Simulation summary

SCAN run on Ti₆AlSiC₄ in P6̄m2 finished: mean density of states in a window of roughly ±0.4 eV centred on E_F = 0.294 states/eV per atom
DFT (PBE) run on magnesium tin nitride in P3m1, same cell size and shape as MgGeN₂ finished: compression modulus = 218 GPa
DFT (PBE) run on PbAg₂ZrTe₄ in Cmm2 finished: calculated E_g^dir = 1.153 eV
DFT (r2SCAN) run on PtNi₃Si₄ in Pm, under biaxial strain of -1.5% in the (001) plane, other dimensions fixed finished: mean density of states in a window of roughly ±0.2 eV centred on E_F = 0.246 states/eV per atom
DFT (PBEsol) run on K2GeAs2 in Ibam finished: longest K–neighbour distance in the first coordination sphere = 3.549 angstrom
PBE+D2 run on WC-type molybdenum mononitride (remark: doubtful: it includes the strain energy of another functional's geometry) finished: formation energy = -0.45 eV per atom; vs experiment: MoN (phase not stated): formation enthalpy -17 kcal/mol
LDA (VWN) run on RhCuAl₄ in I422 finished: mean density of states in a window of roughly ±0.2 eV centred on E_F = 0.408 states/eV per atom
PET-OMAD-S (machine-learned potential) run on Ga₂AlP₃ in P3m1 finished: average volume per atom = 20.2 Å^3/atom
rVV10 run on ZnSiP2 in P3m1 finished: calculated density = 3.259 g/cm³, average nearest-neighbour interatomic distance = 2.277 angstrom, length of lattice vector a = 3.806 angstrom, lattice constant c = 6.314 angstrom, ⟨d⟩ from the Zn site to its 3 NNs = 2.308 angstrom; vs experiment: ZnSiP2 (I-42d): density 3.35 g/cm³ (298 K, pycnometry)
DFT (PBE) run on low clinoenstatite magnesium metasilicate, sheared by +3.38% between the [010] and [001] axes finished: average nearest-neighbour interatomic distance = 1.709 angstrom, distance from magnesium to the closest atom in its first coordination shell = 1.998 angstrom, longest Mg–neighbour distance in the first coordination sphere = 2.581 angstrom
CHGNet 0.3.0 (machine-learned potential) run on Ta2NbW2C5 in R-3m finished: average volume per atom = 11.0 Å^3/atom
DFT (PBEsol) run on InGaAl2S5O in P1, +3% biaxial strain in the (001) plane, other dimensions held (remark: doubtful) finished: reciprocal of the direction-averaged inverse hole effective mass = 1.055 m_e
rev-vdW-DF2 run on GeV₂C₂Sn in P3m1 finished: average volume per atom = 15.7 Å^3/atom
DFT (r2SCAN) run on Nb₃W₃C₂N₄ in Cm finished: average volume per atom = 10.5 Å^3/atom
DFT (PBEsol) run on hafnium germanate in I4₁/a finished: average volume per atom = 10.3 Å^3/atom; vs experiment: volume 10.34 Å³/atom (diffraction)
PET-OMAD-S (machine-learned potential) run on bismuth oxyselenide in I4/mmm, -4.5% [001] uniaxial strain (remark: without LO-TO splitting) finished: highest phonon wavenumber at q = 0 (without LO–TO splitting) = 412 cm^-1